[PBEsol] MgZnAl₄S₈ (F4̄3m) (remark: without LO-TO splitting): highest Γ-point phonon frequency = 435 1/cm
[PET-OMat-S (machine-learned potential)] ZrNbSi₂ (Pmmm) (remark: without LO-TO splitting): highest Γ-point phonon frequency = 389 1/cm
[PBEsol] Ba₂ZnTeO₆ (Fm3̄m), (001)-plane biaxial strain: +2% (remark: without LO-TO splitting): highest Γ-point phonon frequency = 672 1/cm
[PBEsol] InGaN2 (P3m1) (remark: without LO-TO splitting): highest Γ-point phonon frequency = 646 1/cm
[PBE] wurtzite aluminium antimonide, (112̄0)-plane biaxial strain: -0.5% (remark: without LO-TO splitting): highest Γ-point phonon frequency = 314 1/cm [lab value: unstrained AlSb (F-43m): highest zone-centre phonon = 319 cm⁻¹ (infrared reststrahlen reflectivity)]
[PBE+D3(BJ)] WMoS₂Se₂ (P3m1), (0001) in-plane biaxial strain of -4.5%, no out-of-plane cell relaxation (remark: without LO-TO splitting): highest Γ-point phonon frequency = 455 1/cm
[MACE-MPA-0 (machine-learned potential)] La₂CoNiTe₆ (R3̄) (remark: without LO-TO splitting): highest Γ-point phonon frequency = 162 1/cm
[PET-OMat-S (machine-learned potential)] Sn3S2Se (Immm) (remark: without LO-TO splitting): highest Γ-point phonon frequency = 178 1/cm
[PBEsol+D3] CdHgSTe (P3m1), [0001] axis strained uniaxially by +0.5% (remark: without LO-TO splitting): highest Γ-point phonon frequency = 277 1/cm
[PBE] platinum disulphide, two-dimensional (2D) nanosheet, isotropic in-plane strain of +4.8% (remark: without LO-TO splitting): highest Γ-point phonon frequency = 310 1/cm
[PBE] TiSiC₂ (P4̄m2) (remark: without LO-TO splitting): highest Γ-point phonon frequency = 748 1/cm
[PBEsol] MnS (Fm-3m) (remark: not the ground state; without LO-TO splitting): highest Γ-point phonon frequency = 260 1/cm [lab value: MnS (rock salt, Fm-3m): highest zone-centre phonon = 185 cm⁻¹ (infrared reflectance)]